Computed values

At the DFT-PBE level, rock-salt ZnO (space group Fm-3m) (started as rocksalt) shows a volume of 10.1 Å³/atom. In the lab, ZnO (P63mc) shows a volume of 11.90 Å³/atom (293 K, diffraction).
According to GFN1-xTB (tight binding), an ultrathin sheet of WMoSe4 (-0.75% in-plane uniaxial strain perpendicular to the shortest lattice vector) (remark: without LO-TO splitting) has a highest zone-center phonon of 310 cm-1.
At the DFT-PBE level, AlPt (space group R-3m) (on the lattice of NiPt) shows a density of states within about 0.2 eV of the Fermi level of 0.340 states/eV per atom and a mean Fermi velocity of 7.933 10⁵ m/s.
At the DFT (r2SCAN) level, YLuTa2O8 (space group C2, #5) shows a lattice constant a of 6.967 Å, a lattice constant b of 10.91 Å, a lattice constant c of 5.053 Å, a density of 8.616 g/cm³, a mean distance to the nearest neighbour of 1.962 Å and a β of the conventional cell of 130.8 °.
According to PET-OMat-S (machine-learned potential), RbGaO2 (space group Fd-3m, #227) has a volume of 18.9 Å³/atom.
According to SevenNet-0 (machine-learned potential), HfZr2N3 (space group I4/mmm) has a bulk modulus of 267 GPa.
At the PW91 level, w-BAs shows a formation energy of -0.01 eV/atom.
At the DFT-PBE level, CrMnSe2 (space group P-3m1, #164) (external pressure of 2.5 GPa) (remark: not the ground state) shows a change in volume of -3.688 %.
At the DFT-PBEsol level, MgCuAl4O8 (space group F-43m) (+1% uniaxial strain along [001]) shows a density of 4.044 g/cm³, a mean distance to the nearest neighbour of 1.919 Å, a shortest distance from Al to its first shell of neighbours of 1.909 Å, a longest distance from Al to its first shell of neighbours of 1.932 Å and a mean transverse strain of -0.405 %.
At the DFT-PBEsol level, Sc4AlN5 (space group R-3m) shows a density of 4.329 g/cm³, a mean distance to the nearest neighbour of 2.189 Å, a lattice constant a of 3.113 Å, a lattice constant c of 37.95 Å and a mean distance from the Al site to its 6 nearest neighbours of 2.119 Å.
At the PBE+U level, SbCrF7 (space group P21/m, #11) shows a calculated gap between filled and empty bands at the mesh's k-points, which can be wider than the band gap (0 if under 0.1 eV) of 1.33 eV.
At the GFN1-xTB (tight binding) level, Ga7P6As (space group R3m, #160) shows an elastic constant C44 of 33.70 GPa, a Poisson's ratio (Hill average) of 0.262, a Vickers hardness (empirical estimate) of 5.710 GPa, a longitudinal speed of sound in a polycrystal of 5.473 km/s, a transverse speed of sound in a polycrystal of 3.108 km/s and an elastic Debye temperature of 363.4 K.
At the PET-OMat-S (machine-learned potential) level, Ba2TiSnO6 (space group P4/mmm, #123) (under uniaxial strain of +1.5% in the [110] direction) shows an energy relative to the unstrained cell of 2.265 meV/atom and a uniaxial stress, positive in tension of 3.444 GPa.
According to DFT (r2SCAN), Pd3Fe (space group P4/mmm) (remark: not the ground state) has a calculated band gap of 0.00 eV. As measured, Pd3Fe (Pm-3m) has a band gap of 0 eV (a metal, no gap).
At the PBE+D3(BJ) level, HfSTe (space group P3m1, #156) (under uniaxial strain of +2% in the [11-20] direction) shows a density of states within about 0.2 eV of the Fermi level of 0.191 states/eV per atom, a mean Fermi velocity of 3.682 10⁵ m/s, an energy relative to the unstrained cell of 2.602 meV/atom and a uniaxial stress, positive in tension of 1.775 GPa.
According to GW (G0W0@PBE), B2AlP2As (space group P3m1, #156) has a calculated smallest direct gap of 2.344 eV.
At the DFT-PBE level, FeCuMn4O8 (space group F-43m) (remark: not the ground state) shows a magnetic moment of 0.93 μB/atom.
At the optB88-vdW level, Co8SiGe3 (space group P-6m2) shows a magnetic moment of 0.00 μB/atom.
At the DFT-PBE level, Cs2Se (space group P63/mmc, #194) shows a calculated band gap of 1.84 eV.
At the PBE+U level, BaFe2B2O6 (space group I4/mcm, #140) shows a largest spin moment on one atom of 3.740 μB.
At the DFT-PBE level, ZnTiCS (space group R3m, #160) shows a lattice constant a of 3.631 Å, a lattice constant c of 17.70 Å, a density of 3.879 g/cm³ and a mean distance to the nearest neighbour of 2.040 Å.
At the DFT-PBEsol level, LiPd4HgAl2 (space group R-3m, #166) shows a volume of 14.6 Å³/atom.
At the DFT-PBE level, Hg6SSe4Te (space group P3m1) (remark: doubtful) shows an elastic constant C44 of 11.31 GPa, a Poisson's ratio (Hill average) of 0.369, a longitudinal speed of sound in a polycrystal of 2.759 km/s, a transverse speed of sound in a polycrystal of 1.256 km/s and an elastic Debye temperature of 134.1 K.
At the DFT-PBE level, SrYGaO4 (space group I4mm, #107) (external pressure of 4 GPa) shows a calculated band gap of 3.78 eV.
At the rev-vdW-DF2 level, SiGe (space group Pmm2, #25) (remark: doubtful) shows an electron effective mass of 0.32 m_e.
At the SevenNet-0 (machine-learned potential) level, TiTaAl2 (space group Pmmm, #47) (external pressure of 6 GPa) shows a volume of 15.9 Å³/atom.
According to DFT-PBEsol, Pt2PdNiSi4 (space group Pm, #6) (remark: doubtful: it includes the strain energy of another functional's geometry) has a formation energy of -0.65 eV/atom.
According to PET-OMat-S (machine-learned potential), rock-salt CrN (remark: not the ground state) has a bulk modulus of 200 GPa. When CrN (Fm-3m) is measured, the bulk modulus is 257 GPa (powder, 300 K, synchrotron X-ray diffraction in a large-volume press).
At the RPBE level, PbRuO3 (space group Pm-3m, #221) (external pressure of 10 GPa) shows a magnetic moment of 0.28 μB/atom.
At the hybrid DFT (HSE06) level, YAlN2 (space group P-3m1, #164) (remark: doubtful: the step to a band edge, which was taken from another method's bands, may not hold here) shows a calculated smallest direct gap of 1.844 eV.
At the MACE-MPA-0 (machine-learned potential) level, L10 PdZn (under uniaxial strain of -1% in the [100] direction) shows a volume of 14.4 Å³/atom. Measurements on unstrained PdZn (P4/mmm) find a volume of 14.06 Å³/atom (diffraction).
At the DFT-PBEsol level, Pb2HfTiO6 (space group P4/mmm, #123) (remark: without LO-TO splitting) shows a highest zone-center phonon of 748 cm-1.